monoclinic PbRu(PO4)2 in #12 by r2SCAN meta-GGA -> average volume per atom 13.0 Å^3/atom
monoclinic (H3O)4(SO4)2·9H2O in #8 by r²SCAN+rVV10 -> average volume per atom 8.3 Å^3/atom; vs measured: volume 8.76 Å³/atom (diffraction)
Mg3In6Sn2 in P1 by r2SCAN meta-GGA -> average volume per atom 25.2 Å^3/atom
hexagonal Y3RhAg2In3 in #189 by r2SCAN meta-GGA -> average volume per atom 22.5 Å^3/atom
MnAlF5 in Cmcm by r²SCAN+U -> average volume per atom 12.1 Å^3/atom; vs measured: volume 12.03 Å³/atom (diffraction)
orthorhombic Pd8AgSi2 in #71 by r2SCAN meta-GGA -> average volume per atom 14.8 Å^3/atom
K2Y2TeS6 in C2/m by r²SCAN+rVV10 -> average volume per atom 27.3 Å^3/atom
triclinic (C6H8N2)(C6I2F4) in #2 by r²SCAN+rVV10 -> average volume per atom 12.2 Å^3/atom; vs measured: volume 12.79 Å³/atom (106 K, diffraction)
cubic Rb3BiS3 in #198 by r²SCAN+rVV10 -> average volume per atom 33.2 Å^3/atom
orthorhombic SrCa3Si4 in #25 by r2SCAN meta-GGA -> average volume per atom 24.7 Å^3/atom
Sc3PdGe3 in C2/m by r2SCAN meta-GGA -> average volume per atom 18.4 Å^3/atom
tetragonal Zr8ZnC4 in #87 by r2SCAN meta-GGA -> average volume per atom 17.2 Å^3/atom
tetragonal Hf2IrCu in #123 by r2SCAN meta-GGA -> average volume per atom 17.1 Å^3/atom
tetragonal Ti2AgZn in #99 by r2SCAN meta-GGA -> average volume per atom 16.3 Å^3/atom
HoVB4 in Pbam by r2SCAN meta-GGA -> average volume per atom 9.9 Å^3/atom
hexagonal Hf3Sn in #194 by r2SCAN meta-GGA -> average volume per atom 21.5 Å^3/atom
orthorhombic LaMn2B6 in #71 by r2SCAN meta-GGA -> average volume per atom 9.7 Å^3/atom
monoclinic Bi3Sb2Te2 in #12 by r²SCAN+rVV10 -> average volume per atom 34.8 Å^3/atom
rhombohedral Hg3Al2Se6 in #146 by r²SCAN+rVV10 -> average volume per atom 27.1 Å^3/atom
orthorhombic VMo11 in #71 by r2SCAN meta-GGA -> average volume per atom 15.4 Å^3/atom
cubic AgSn2Se4 in #227 by r²SCAN+rVV10 -> average volume per atom 26.3 Å^3/atom
Pt3CuAg2 in P-3m1 by r2SCAN meta-GGA -> average volume per atom 15.2 Å^3/atom
orthorhombic LaAg2Ga in #38 by r2SCAN meta-GGA -> average volume per atom 21.9 Å^3/atom
monoclinic CsNdSnS4 in #11 by r²SCAN+rVV10 -> average volume per atom 29.9 Å^3/atom
cubic Ta3Ga2C in #213 by r2SCAN meta-GGA -> average volume per atom 14.5 Å^3/atom
hexagonal Co5As2 in #185 by r2SCAN meta-GGA -> average volume per atom 11.6 Å^3/atom
monoclinic C15H18N4O3 in #4 by r²SCAN+rVV10 -> average volume per atom 8.7 Å^3/atom
YSiF7 in P21/c by r2SCAN meta-GGA -> average volume per atom 12.2 Å^3/atom
monoclinic ErAgW2O8 in #12 by r2SCAN meta-GGA -> average volume per atom 12.5 Å^3/atom; vs measured: volume 12.60 Å³/atom (diffraction)
orthorhombic YAuTe2 in #46 by r²SCAN+rVV10 -> average volume per atom 27.4 Å^3/atom
orthorhombic CaAg2Ga6 in #71 by r2SCAN meta-GGA -> average volume per atom 19.9 Å^3/atom
triclinic Na6AuF12 in #2 by r2SCAN meta-GGA -> average volume per atom 13.6 Å^3/atom